Calculated properties

At the r2SCAN meta-GGA level, a neutral Nb-site vacancy (VNb) in NbW3 (P4_2/mmc) (supercell of 32 atoms) shows a mean outward shift of the defect site's first shell of neighbours of -0.042 Å and a largest shift of a host atom of 0.317 Å.

At the r2SCAN meta-GGA level, the (001) LaPdGe2 surface (Cmcm) (thickness t = 6.6 Å) shows a surface energy of 1.07 J/m2.

At the DFT-LDA level, ZrSe (P6_3/mmc) shows a volume of 19.2 Å³/atom.

At the TM level, Z-phase TaCrN shows a density of states within about 0.2 eV of the Fermi level of 0.360 states/eV per atom.

According to DFT (PBEsol), the (11-20) ScBN2 surface (P3m1) (thickness t = 9.1 Å) has a theoretical smallest direct gap of 1.117 eV.

Measurements on Mn2CoGa (F-43m) find a = 5.869 Å (295 K, powder X-ray diffraction). At the DFT (PBEsol) level, Hg2CuTi-type Mn2CoGa (remark: doubtful) shows a lattice constant a of 5.664 Å, a density of 8.721 g/cm³, a mean distance to the nearest neighbour of 2.452 Å and a shortest distance between two atoms of 2.452 Å.

According to DFT (PBEsol), Sc2AgGa2 (P4/mbm) has a bulk modulus of 92 GPa.

According to DFT-LDA, In5GaN4Sb2 (Cm) has a density of states within about 0.4 eV of the Fermi level of 0.161 states/eV per atom.

At the r2SCAN meta-GGA level, Ge replacing As (GeAs) (site 2 of 2) in Nb4AsP3 (Cm) (on 1 of 4 sublattice sites) shows a density of states within about 0.4 eV of the Fermi level of 0.347 states/eV per atom.

According to DFT (PBEsol), MgMnIn4Se3S5 (Cm) has a density of 4.814 g/cm³, a mean distance to the nearest neighbour of 2.533 Å, a lattice constant a of 13.28 Å, a lattice constant b of 7.717 Å, a lattice constant c of 7.679 Å and a β of the conventional cell of 124.9 °.

At the SevenNet-0 (machine-learned potential) level, a neutral Rh-on-W antisite (site 2 of 2) in WIr2Rh (Amm2) (32-atom cell, from the pure elements) shows a formation energy of 1.58 eV.

According to HISS, the (010) Sc2BiSbO8 surface (Cmmm) (thickness t = 3.5 Å) has a theoretical smallest direct gap of 3.146 eV.

According to r2SCAN meta-GGA, neutral antisite Hf on the Rh sublattice (HfRh) in MgHfRh4Zn2 (P4/mmm) (supercell of 32 atoms) has a density of states within about 0.4 eV of the Fermi level of 0.317 states/eV per atom.

According to r2SCAN meta-GGA, As replacing P (AsP) (next to 2 Ga and 2 In) in In3Ga5P2Sb6 (Pmm2) (on 1 of 4 sublattice sites) has a substitution energy of -0.14 eV.

At the r2SCAN meta-GGA level, a neutral Na vacancy (site 2 of 2) in Na2ScAgF6 (R3) (30-atom cell) shows a mean outward shift of the defect site's first shell of neighbours of 0.196 Å and a largest shift of a host atom of 0.483 Å.

According to DFT (PBEsol), TiRh5Ga4 (P4/mmm) (remark: without LO-TO splitting) has a highest zone-center phonon frequency of 274 cm-1.